Calculated properties

[r²SCAN] CsSrH2F (space group P4/mmm), +1% (001) biaxial strain: calculated electronic band gap = 3.21 eV
[TM] Cs4Sr4AsPBi2 (space group I4mm): calculated electronic band gap = 1.03 eV
[r²SCAN] Ti2InC MAX phase: calculated electronic band gap = 0.00 eV; vs observed: band gap 0 eV (a metal, no gap)
[HSE06] SiO2 (silicon dioxide) (space group P6322), uniaxial [0001] strain of +1.6%: calculated electronic band gap = 7.28 eV; vs observed: unstrained SiO2 (α-quartz, P3121): band gap 8.9 eV
[HSE06+D3(BJ)] PdPtSn2S8 (space group P-1), (100)-plane biaxial strain: +3.6%, cell clamped out of plane: calculated electronic band gap = 0.98 eV
[LDA] Cs2PbCl2At2 (space group I4/mmm), under 6 GPa pressure: calculated electronic band gap = 1.77 eV
[PBEsol] ordered Cd0.6Zn0.4Te (space group I-4m2): calculated electronic band gap = 0.78 eV; vs observed: Cd0.6Zn0.4Te (alloy, F-43m): band gap 1.84 eV (film, 4.5 K, exciton photoluminescence plus binding energy)
[HSE06] Nb4CuAg (space group P4mm): calculated electronic band gap = 0.00 eV
[HSE06] Zr3GaN (space group Cmcm): calculated electronic band gap = 0.00 eV
[HSE06] Pb4SnS4Se (space group R-3m), +2% (0001) biaxial strain: calculated electronic band gap = 0.39 eV
[DD-PBE0+SOC] Be2CdZn3Te6 (space group P3m1): calculated electronic band gap = 1.82 eV
[HSE03] TaAu2Ga (space group Cmmm): calculated electronic band gap = 0.00 eV
[DD-r2SCANH+SOC] CsCaTlF4 (space group I4mm): calculated electronic band gap = 7.39 eV
[HSE06] LaMn2Ge2N (space group Cmmm), -1% (001) biaxial strain: calculated electronic band gap = 0.00 eV
[HSE06] CoCuPt8 (space group Cmmm): calculated electronic band gap = 0.00 eV
[HSE06] In3GaPSb3 (space group R3m): calculated electronic band gap = 0.00 eV
[optB88-vdW] HfSn3S7Se (space group R3m): calculated electronic band gap = 0.58 eV
[evGW0@PBEsol] Ba2CuAgCd2S5 (space group Cm), (001)-plane biaxial strain: +2.25%, cell clamped out of plane: calculated electronic band gap = 1.60 eV
[HSE06] ReAlSn (space group P4/nmm): calculated electronic band gap = 0.67 eV
[HSEsol] ordered Zr0.75Ti0.25O2 (space group P-43m), (001)-plane biaxial strain: +1.6%, cell clamped out of plane: calculated electronic band gap = 4.99 eV
[HSE06] CaIn2Zn3 (space group P4/mmm): calculated electronic band gap = 0.00 eV
[LDA] BaCaPd (space group P21/m): calculated electronic band gap = 0.00 eV
[LDA (VWN)] HfZrN2O (space group I4mm), under 3 GPa pressure: calculated electronic band gap = 1.63 eV
[HSE06] Zn3CdSe4 (space group Amm2): calculated electronic band gap = 2.08 eV; vs observed: Zn3CdSe4 (alloy, F-43m): band gap 2.46 eV (film, 15 K, photoluminescence)